With TPSS, we obtain for wurtzite AlN(101̄0) surface (13.5 Å slab) (remark: doubtful: it includes the strain energy of another functional's geometry) a surface energy σ of 2.27 J m⁻².
With DFT (r2SCAN), we obtain for β-Ag₂Te (space group #14) a density of electronic states g(E) within roughly 0.4 eV on either side of the Fermi level of 0.118 states/eV per atom.
With LAK, we obtain for TiNbSi₄ (space group #38) a density of electronic states g(E) within roughly 0.4 eV on either side of the Fermi level of 0.366 states/eV per atom.
With r2SCAN+D3(BJ)-ATM, we obtain for MgZn₄S₃O₂ (space group #44) a volume of 16.1 Å3/atom.
With optB88-vdW, we obtain for Zn substituting for In (ZnIn) in CuAu-I Al₀.₅In₀.₅As (1/8 substitution) (remark: doubtful: it includes the strain energy of another functional's geometry) an energy of substitution of 0.64 eV.
Calculations on hcp Co(101̄0) surface (space group #194) (8.6 Å slab) with DFT (PBE) yield a magnetic moment of 1.69 μB/atom.
With DFT (PBEsol), we obtain for In substituting for Si (InSi) in SrAl₂Si₂ (space group #164) (1/12 substitution) a cell length a of 4.196 angstrom, a c-axis length of 7.403 angstrom, an average bond length at the dopant site (4 nearest neighbors) of 2.706 angstrom and a volume change per atom of 1.888 %.
Calculations on Mn₂NiPd₃Ge₃ (space group #38) with DFT (PBEsol) yield a formation energy per atom of -0.30 eV atom⁻¹.
With PET-MAD-S 1.6 (machine-learned potential), we obtain for Hf substituting for Zr (HfZr) (next to 3 C and 3 N) in Zr₄CN₃ (space group #166) (1/16 substitution) an energy of substitution of -0.03 eV.
With DFT (r2SCAN), we obtain for MnP-type PtSi a volume of 15.1 Å3/atom. When PtSi (Pnma) is measured, the volume is 14.79 Å³/atom (diffraction).
With PBE+D3(BJ), we obtain for Ge substituting for Al (GeAl) in LaAlO₃ (space group #74) (1/8 substitution) (remark: doubtful: it includes the strain energy of another functional's geometry) an energy of substitution of 6.72 eV.
Calculations on La₂Pd₄CdPb (space group #164) with DFT (PBEsol) yield a formation energy per atom of -0.67 eV atom⁻¹.
With PBE+D3(BJ), we obtain for NbWS2Se2 (space group P-6m2) a cell length a of 3.275 angstrom and a c-axis length of 12.41 angstrom.
With HSE06@PBE, we obtain for a two-dimensional crystal of 3R-MoSe₂ (number of layers: 1) an EA of 3.35 eV.
Calculations on neutral interstitial O (Oᵢ) in Te (space group #221) (simulation box of 32 atoms) with DFT (PBEsol) yield a maximum host-atom displacement of 0.238 angstrom.
Calculations on a two-dimensional crystal of CrOCl (space group #59) (number of layers: 1) with r2SCAN+rVV10 yield a CBM effective mass of 1.21 m₀.
Calculations on MgGeO₃ (space group #12) with DFT (PBEsol) yield a formation energy per atom of -2.18 eV atom⁻¹. In experiments on MgGeO3 (phase not stated), the formation enthalpy is -1208.3 kJ/mol, or -2.5046 eV/atom (298 K).
With DFT (r2SCAN), we obtain for a two-dimensional crystal of BiSb₃S₄Te₂ (remark: doubtful) an EA of 4.92 eV.
Calculations on a two-dimensional crystal of NbSe₂ (space group #194) (number of layers: 1) with PBE+D3(BJ) yield a formation energy per atom of -0.73 eV atom⁻¹.
Calculations on ordered MgBr₀.₅Cl₁.₅ (space group #8) with PBE+D3(BJ) yield a volume of 23.3 Å3/atom.
Calculations on Pd₅Au₃ (space group #139) with WC (remark: doubtful) yield a density of electronic states g(E) within roughly 0.4 eV on either side of the Fermi level of 0.879 states/eV per atom and an alloy formation energy referenced to the Fm3̄m phases of gold and palladium of -76.19 meV/atom.
Calculations on Se substituting for P in Al4P3N (space group P-43m) (1 in 12) with DFT (PBE) yield an energy of substitution of 0.06 eV.
Calculations on IrNi₃GeSi₃ (space group #6) with DFT (PBEsol) yield a density of electronic states g(E) within roughly 0.4 eV on either side of the Fermi level of 0.287 states/eV per atom.
Calculations on GaAlAsBi(112̄0) surface (space group #160) (10.8 Å slab) with DFT (PBE) yield an EA of 4.20 eV.
With r2SCAN+rVV10, we obtain for a sheet of 1T-Sc2CCl2 (space group P-3m1) (1 layer) an ionization energy of 6.15 eV.
Calculations on neutral interstitial C (Cᵢ) in ReRuB₄ (space group #187) (simulation box of 24 atoms) with revTPSS yield a density of electronic states g(E) within roughly 0.4 eV on either side of the Fermi level of 0.234 states/eV per atom.
Calculations on Al4Ni3Ag (space group R-3m) with DFT (PBE) yield a ρ of 5.977 g/cm^3, an average nearest-neighbor distance of 2.587 angstrom, a cell length a of 5.568 angstrom, a c-axis length of 12.16 angstrom, a mean nearest-neighbour (NN) distance of silver for a coordination number of 12 of 2.686 angstrom and a mean nearest-neighbour (NN) distance of nickel for a coordination number of 12 of 2.686 angstrom.
Calculations on EuVSe₄ (space group #141) with DFT (PBEsol) yield a cell length a of 9.457 angstrom, a c-axis length of 7.522 angstrom, a ρ of 5.122 g/cm^3, an average nearest-neighbor distance of 2.363 angstrom and a mean nearest-neighbour (NN) distance of europium for a coordination number of 8 of 3.009 angstrom.
With DFT (PBEsol), we obtain for the (100) surface of orthorhombic ZnSiN2 (space group Pna21) (10.5 Å film) a surface energy σ of 2.08 J m⁻².
With DFT (r2SCAN), we obtain for O substituting for C in Ti2CN (space group R-3m) (25% O) a density of electronic states g(E) within roughly 0.4 eV on either side of the Fermi level of 0.337 states/eV per atom.
Calculations on AgBiI₄ (space group #74) with DFT (r2SCAN) yield a volume of 40.2 Å3/atom.
Calculations on neutral C on the N site (CN) in HfWCN (space group #156) (simulation box of 36 atoms) with DFT (PBE) yield a density of electronic states g(E) within roughly 0.4 eV on either side of the Fermi level of 0.405 states/eV per atom.